DFT results

Crystal  Symmetry  Case  experiment  Method  Remark  Result
CaMgIn₂Al  I-4m2, tetragonal  -  -  optB88-vdW  -  calculated electronic band gap 0.00 eV
In2VCl5Br  I4mm  -  -  r²SCAN  -  electron spin polarization in an energy window around E_F 97.19 %; maximum atom-resolved spin moment 1.452 μ_B
CoAl₂SeO₈  Cmmm, orthorhombic  -  -  SevenNet-l3i5 (machine-learned potential)  without LO-TO splitting  highest optical phonon frequency at Γ 685 cm-1
V5Al4  I4/mmm  +1% biaxial strain in the (110) plane, other dimensions held  -  r²SCAN  doubtful  E(ε) − E(0) 2.850 meV atom⁻¹
KTaO₃  Pm-3m, cubic  (110) biaxial strain, ε_∥ = +1%, ε_⊥ = 0  unstrained KTaO3 (Pm-3m): band gap = 3.5 eV (powder, diffuse reflectance)  HSE  -  calculated electronic band gap 3.43 eV
Pb₃SnS₄  Cmmm, orthorhombic  -  -  GGA-PBEsol  -  volume 25.2 Å^3/atom
C3H12GaN  R3m  -  volume = 9.78 Å³/atom (150 K, diffraction)  SevenNet-0+D3(BJ) (machine-learned potential)  -  volume 9.2 Å^3/atom
CsRbTeSe  P3m1, trigonal  -  -  RPA@r2SCAN  -  formation enthalpy -1.11 eV per atom